First-principles data

SrNi3 (R-3m) by r²SCAN => formation enthalpy 0.00 eV/atom
Al2NiO4 (#160) by r²SCAN+U => formation enthalpy -2.73 eV/atom [experiment: Al2NiO4 (Fd-3m): formation enthalpy -459.25 kcal/mol, or -2.845 eV/atom (298 K)]
Fe2GeSiY (#107) by r²SCAN => formation enthalpy -0.53 eV/atom
hexagonal CsF3Mn by r²SCAN+U => formation enthalpy -3.02 eV/atom
Ti2ZnN (P63/mmc) by r²SCAN => formation enthalpy -1.14 eV/atom
Li2MnH4 (Pbam) by r²SCAN => formation enthalpy -0.25 eV/atom
CoF3 (P-1) by r²SCAN+U => formation enthalpy -2.10 eV/atom [experiment: CoF3 (R-3c): formation enthalpy -187 kcal/mol (single crystal, 298 K)]
Pt3Sn (I4/mmm) by GGA-PBE => formation enthalpy -0.28 eV/atom [experiment: Pt3Sn (Pm-3m): formation enthalpy -200.8 kJ/mol (298 K, direct calorimetry)]
ScRu4Si3 (P4/mmm) by r²SCAN => formation enthalpy -0.77 eV/atom
Ba2CdSb2 (Cmc21) by r²SCAN+rVV10 => formation enthalpy -1.07 eV/atom
Cl6ScY (#146) by r²SCAN+rVV10 => formation enthalpy -2.59 eV/atom
TiMnAs (P4/nmm) by r²SCAN => formation enthalpy -0.73 eV/atom
CeCs2CuF6 (#225) by r²SCAN+U => formation enthalpy -3.13 eV/atom
Hf5Os4W (#123) by GGA-PBE => formation enthalpy -0.49 eV/atom
FeSbS (P21/c) by GGA-PBEsol => formation enthalpy -0.49 eV/atom
CK2S3 (#15) by r²SCAN => formation enthalpy -0.68 eV/atom
CsNaPt (Pnma) by GGA-PBE => formation enthalpy -0.02 eV/atom
Cs3H5Pd (#127) by r²SCAN => formation enthalpy -0.31 eV/atom
CaO6Ru2 (#44) by r²SCAN+rVV10 => formation enthalpy -1.56 eV/atom
Li3O13Sb5 (#146) by GGA-PBEsol => formation enthalpy -1.60 eV/atom
MgNiSb (#129) by r²SCAN+rVV10 => formation enthalpy -0.38 eV/atom
Cl5GaSn2 (#140) by r²SCAN+rVV10 => formation enthalpy -1.09 eV/atom
CuF9Rb7 (#123) by r²SCAN => formation enthalpy -2.72 eV/atom
NaPbTiOsO6 (F-43m) by r²SCAN+rVV10 => formation enthalpy -2.01 eV/atom
I4Mn3Te (#160) by r²SCAN+U+rVV10 => formation enthalpy -0.64 eV/atom
Ba2BiH (#129) by r²SCAN => formation enthalpy -1.03 eV/atom
Sc2C (R-3m) by r²SCAN => formation enthalpy -0.58 eV/atom
BaBiO(BO3) (P21/m) by r²SCAN => formation enthalpy -2.37 eV/atom
P2O5 (Fdd2) by GGA-PBE => formation enthalpy -1.93 eV/atom [experiment: formation enthalpy -3096 kJ/mol for P4O10 (orthorhombic, 298 K)]
CdI2-type Br2Fe by r²SCAN+rVV10 => formation enthalpy -0.70 eV/atom [experiment: formation enthalpy -249.8 kJ/mol, or -0.863 eV/atom (298 K)]
CaCl2F2Sr (#99) by r²SCAN+rVV10 => formation enthalpy -3.63 eV/atom
Cl6NiTl2V (#225) by r²SCAN+rVV10 => formation enthalpy -1.32 eV/atom